Q: What does PBE+D3(BJ) give for WMoS2Se2 (P-6m2) (-0.5% biaxial strain parallel to (0001))?
A: The lattice parameter along the a axis is 3.198 angstrom, the lattice constant c is 12.44 angstrom, the density ρ is 7.564 g/cc, the average nearest-neighbour interatomic distance is 2.466 angstrom, the shortest Se nearest-neighbour distance is 2.520 angstrom and the maximum distance from Se to its first-shell neighbors is 2.520 angstrom.

Task: estimate the rev-vdW-DF2 result for TaMoSTe3 (P3m1) (-3.6% axial strain in the [1-100] direction).
Answer: lattice parameter along the a axis 3.425 angstrom, lattice constant c 13.68 angstrom, density ρ 8.077 g/cc, average nearest-neighbour interatomic distance 2.632 angstrom, shortest S nearest-neighbour distance 2.445 angstrom and maximum distance from S to its first-shell neighbors 2.487 angstrom

Task: estimate the GGA-PBEsol result for a 2D sheet of iron(II) chromate (FeCrO4) (-3% in-plane uniaxial strain perpendicular to the shortest lattice vector).
Answer: lattice parameter along the a axis 2.866 angstrom, b-axis length 4.778 angstrom, average nearest-neighbour interatomic distance 1.873 angstrom, thickness d from the bottommost to the topmost atom 1.926 angstrom, shortest Fe nearest-neighbour distance 1.866 angstrom and maximum distance from Fe to its first-shell neighbors 1.881 angstrom

Q: What does GGA-PBEsol give for MgZn5O6 (P3m1)?
A: The lattice parameter along the a axis is 3.247 angstrom, the lattice constant c is 15.59 angstrom, the density ρ is 5.218 g/cc, the average nearest-neighbour interatomic distance is 1.973 angstrom, the shortest Mg nearest-neighbour distance is 1.961 angstrom and the maximum distance from Mg to its first-shell neighbors is 1.983 angstrom.

Q: What does PBE+U give for Cs2RbCr2F9 (P6_3/mmc)?
A: The lattice parameter along the a axis is 6.274 angstrom and the lattice constant c is 15.61 angstrom.

Task: estimate the GGA-PBE result for Zn2SSe (P-4m2).
Answer: lattice parameter along the a axis 3.954 angstrom, lattice constant c 5.588 angstrom, density ρ 4.595 g/cc and average nearest-neighbour interatomic distance 2.400 angstrom

Q: What does PBE+D3(BJ) give for Sb4Se3SI4 (Pm)?
A: The lattice parameter along the a axis is 8.587 angstrom, the b-axis length is 4.096 angstrom, the lattice constant c is 10.32 angstrom, the density ρ is 5.779 g/cc, the average nearest-neighbour interatomic distance is 2.792 angstrom and the angle β between the conventional lattice vectors a and c is 90.40 deg.

As measured, unstrained PtS (P42/mmc) has a density of 10.1 g/cm³. As measured, unstrained PtS (cooperite, tetragonal, P42/mmc) has a = 3.47, c = 6.11 Å.
Task: estimate the GGA-PBEsol result for cooperite (platinum(II) sulfide) (-1% biaxial strain parallel to (001)).
Answer: lattice parameter along the a axis 3.439 angstrom, lattice constant c 6.120 angstrom, density ρ 10.42 g/cc, average nearest-neighbour interatomic distance 2.302 angstrom, shortest Pt nearest-neighbour distance 2.302 angstrom and maximum distance from Pt to its first-shell neighbors 2.302 angstrom

Q: What does GGA-PBE give for FeCoF4 (Cmmm)?
A: The lattice parameter along the a axis is 6.690 angstrom, the b-axis length is 6.795 angstrom, the lattice constant c is 3.233 angstrom, the density ρ is 4.312 g/cc and the average nearest-neighbour interatomic distance is 2.023 angstrom.

Q: What does GGA-PBE give for GeSi7 (P-4m2) (-3% biaxial strain parallel to (001))?
A: The lattice parameter along the a axis is 3.780 angstrom, the lattice constant c is 11.25 angstrom, the density ρ is 2.781 g/cc, the average nearest-neighbour interatomic distance is 2.350 angstrom, the shortest Si nearest-neighbour distance is 2.343 angstrom and the maximum distance from Si to its first-shell neighbors is 2.385 angstrom.

Task: estimate the GGA-PBE result for Cd2Hg2SeTe3 (Cm).
Answer: lattice parameter along the a axis 17.12 angstrom, b-axis length 4.623 angstrom, lattice constant c 7.998 angstrom, density ρ 6.457 g/cc, average nearest-neighbour interatomic distance 2.791 angstrom and angle β between the conventional lattice vectors a and c 117.9 deg

Measurements on ZnMn2Te4 (Fd-3m) find a = 11 Å (spinel, sample contains ZnTe and unknown impurity, X-ray diffraction).
Q: What does GGA-PBE give for ZnMn2Te4 (Fd-3m)?
A: The lattice parameter along the a axis is 11.49 angstrom, the density ρ is 6.002 g/cc, the average nearest-neighbour interatomic distance is 2.697 angstrom, the shortest Mn nearest-neighbour distance is 2.774 angstrom and the maximum distance from Mn to its first-shell neighbors is 2.774 angstrom.

Task: estimate the GGA-PBE result for HfNb5N6 (C2/m) (-0.75% axial strain in the [100] direction).
Answer: lattice parameter along the a axis 16.11 angstrom, b-axis length 3.123 angstrom, lattice constant c 5.526 angstrom, density ρ 9.165 g/cc, average nearest-neighbour interatomic distance 2.194 angstrom and shortest Hf nearest-neighbour distance 2.168 angstrom

In the lab, unstrained Ti6BSi2 (P-62m) shows a = 6.803, c = 3.337 Å (polycrystal, 295 K, X-ray diffraction).
Task: estimate the GGA-PBE result for Ti6BSi2 (P-62m) (+1% biaxial strain parallel to (0001)).
Answer: lattice parameter along the a axis 6.856 angstrom, lattice constant c 3.288 angstrom, density ρ 4.394 g/cc, average nearest-neighbour interatomic distance 2.511 angstrom, shortest B nearest-neighbour distance 2.320 angstrom and maximum distance from B to its first-shell neighbors 2.320 angstrom

Experiment gives La2Ti2O7 (monoclinic layered perovskite, P21) a density of 5.78 g/cm³ (theoretical density from unit cell).
Task: estimate the r²SCAN result for lanthanum dititanate pyrochlore.
Answer: lattice parameter along the a axis 10.43 angstrom, density ρ 5.685 g/cc, average nearest-neighbour interatomic distance 2.065 angstrom, shortest Ti nearest-neighbour distance 1.992 angstrom and maximum distance from Ti to its first-shell neighbors 1.992 angstrom

Task: estimate the GGA-PBE result for ScInGa2O6 (Cm) (+2% biaxial strain parallel to (001)).
Answer: lattice parameter along the a axis 13.16 angstrom, b-axis length 3.302 angstrom, lattice constant c 6.067 angstrom, density ρ 5.140 g/cc, average nearest-neighbour interatomic distance 1.961 angstrom and shortest O nearest-neighbour distance 1.907 angstrom

Q: What does GGA-PBEsol give for BaAl2Te4 (I422)?
A: The lattice parameter along the a axis is 8.464 angstrom, the lattice constant c is 6.642 angstrom, the density ρ is 4.898 g/cc and the average nearest-neighbour interatomic distance is 2.767 angstrom.

Q: What does GGA-PBE give for HfZr5N6 (C2/m) (+1.5% axial strain in the [001] direction)?
A: The lattice parameter along the a axis is 5.587 angstrom, the b-axis length is 9.687 angstrom, the lattice constant c is 5.689 angstrom, the density ρ is 8.229 g/cc, the average nearest-neighbour interatomic distance is 2.278 angstrom and the shortest N nearest-neighbour distance is 2.264 angstrom.

Task: estimate the r²SCAN result for RuNiGe2 (Pmn2_1).
Answer: lattice parameter along the a axis 3.165 angstrom, b-axis length 5.592 angstrom, lattice constant c 6.372 angstrom, density ρ 8.982 g/cc, average nearest-neighbour interatomic distance 2.405 angstrom and shortest Ni nearest-neighbour distance 2.418 angstrom

Task: estimate the GGA-PBE result for Hf3V2Sn3 (P63/mcm).
Answer: lattice parameter along the a axis 8.188 angstrom and lattice constant c 5.418 angstrom

Q: What does GGA-PBE give for NbMo (Cmmm)?
A: The lattice parameter along the a axis is 3.226 angstrom, the b-axis length is 4.594 angstrom, the lattice constant c is 4.523 angstrom, the density ρ is 9.355 g/cc and the average nearest-neighbour interatomic distance is 2.778 angstrom.

Task: estimate the GGA-PBEsol result for Pb2GeSiO8 (Cmm2) (+0.5% biaxial strain parallel to (010)).
Answer: lattice parameter along the a axis 6.565 angstrom, b-axis length 6.547 angstrom, lattice constant c 6.276 angstrom, density ρ 7.918 g/cc, average nearest-neighbour interatomic distance 1.897 angstrom and shortest Ge nearest-neighbour distance 1.905 angstrom

Q: What does PBE+D3(BJ) give for Mo2Se3Te (P3m1) (-0.8% biaxial strain parallel to (0001))?
A: The lattice parameter along the a axis is 3.305 angstrom, the lattice constant c is 13.01 angstrom, the density ρ is 7.511 g/cc, the average nearest-neighbour interatomic distance is 2.557 angstrom, the shortest Mo nearest-neighbour distance is 2.522 angstrom and the maximum distance from Mo to its first-shell neighbors is 2.700 angstrom.

Task: estimate the DFT-LDA result for PtCuSn2 (P-3m1) (+2% biaxial strain parallel to (0001)).
Answer: lattice parameter along the a axis 4.149 angstrom, lattice constant c 5.112 angstrom, density ρ 10.81 g/cc, average nearest-neighbour interatomic distance 2.634 angstrom, shortest Sn nearest-neighbour distance 2.712 angstrom and maximum distance from Sn to its first-shell neighbors 2.718 angstrom